Computed values

crystal	symmetry	system	theory	result	observed
Rb<sub>2</sub>VBr<sub>5</sub>	I4mm, no. 107	-0.8% [001] uniaxial strain	mBEEF	magnetization M 0.25 Bohr magnetons per atom	-
PtSn	Pm-3m	-	DFT (r2SCAN)	E<sub>f</sub> -0.16 eV/atom	PtSn (P63/mmc): formation enthalpy = -117 kJ/mol, or -0.607 eV per atom (give or take 0.022, at 298 K, by direct calorimetry)
GaAlPAs	Pmm2, no. 25	-	SCAN	mean atomic volume 21.6 A^3/atom	-
TaRuCo<sub>2</sub>	P4/mmm, no. 123	-	DFT (r2SCAN)	lattice parameter a 3.708 Å; lattice parameter c 3.699 Å; ρ 13.06 g cm⁻³; average nearest-neighbor distance ⟨d<sub>NN</sub>⟩ 2.619 Å; shortest Co–X distance (X in the first shell) 2.619 Å; maximum first-shell bond length around cobalt 2.622 Å	-